YAH (yttrium monoaluminate), -1.6% uniaxial strain along [1-100]; PBEsol; mean atomic volume 11.6 A^3/atom; vs lab value: unstrained YAlO3 (P63/mmc): volume = 12.34 Å³/atom (diffraction)
bismuth thiobromide, 2D sheet, +1.5% biaxial strain in its plane; PBE; total energy per atom referenced to zero strain 3.136 meV per atom; average in-plane stress (tensile positive) 0.844 N/m